{"formula": "sodium hydroxide", "sg": "Amm2", "xc": "r2SCAN+rVV10", "V/N [Å3/atom]": 9, "experiment": "NaOH (P21/m): volume 10.98 Å³/atom (diffraction)"}
{"formula": "thallium mercury gallium selenide TlHg2GaSe4", "sg": "I222", "xc": "DFT (r2SCAN)", "V/N [Å3/atom]": 29}
{"formula": "calcium niobium molybdenum oxide Ca2NbMoO6", "sg": "P21/c", "xc": "DFT (r2SCAN)", "V/N [Å3/atom]": 12}
{"formula": "potassium lithium yttrium hydride K4Li2Y3H10", "sg": "I4mm", "xc": "DFT (PBE)", "V/N [Å3/atom]": 19}
{"formula": "lithium cobalt niobium oxide Li2Co3NbO8", "sg": "P63mc", "xc": "r2SCAN+U", "V/N [Å3/atom]": 9}
{"formula": "RbAu4In6", "sg": "P-6m2", "xc": "DFT (r2SCAN)", "V/N [Å3/atom]": 24, "experiment": "volume 23.05 Å³/atom (293 K, diffraction)"}
{"formula": "thorium platinum germanide ThPt2Ge2", "sg": "P21/c", "case": "non-spin-polarized", "xc": "DFT (r2SCAN)", "V/N [Å3/atom]": 19}
{"formula": "chromium vanadium oxide Cr2VO6", "sg": "P21", "xc": "r2SCAN+U", "V/N [Å3/atom]": 10}
{"formula": "CBTSe", "sg": "Ama2", "xc": "DFT (PBE)", "V/N [Å3/atom]": 27, "experiment": "volume 26.37 Å³/atom (298 K, diffraction)"}
{"formula": "LiFePO5", "sg": "C2/m", "xc": "r2SCAN+U", "V/N [Å3/atom]": 18}
{"formula": "PbSb2O6", "sg": "P-31m", "xc": "HSEsol", "V/N [Å3/atom]": 14, "experiment": "volume 14.49 Å³/atom (diffraction)"}
{"formula": "vanadium rhodium platinum boride V4RhPtB4", "sg": "Pmmm", "xc": "DFT (r2SCAN)", "V/N [Å3/atom]": 10}
{"formula": "cesium potassium iron oxide CsKFe4O7", "sg": "P63mc", "xc": "hybrid DFT (HSE06)", "V/N [Å3/atom]": 16}
{"formula": "lithium chromium vanadium fluoride LiCrVF6", "sg": "P-31c", "xc": "DFT (r2SCAN)", "V/N [Å3/atom]": 11}
{"formula": "thallium gold oxide TlAuO2", "sg": "Cmcm", "xc": "DFT (r2SCAN)", "V/N [Å3/atom]": 19}
{"formula": "cesium rubidium sulfide CsRbS", "sg": "P4/nmm", "xc": "r2SCAN+rVV10", "V/N [Å3/atom]": 37}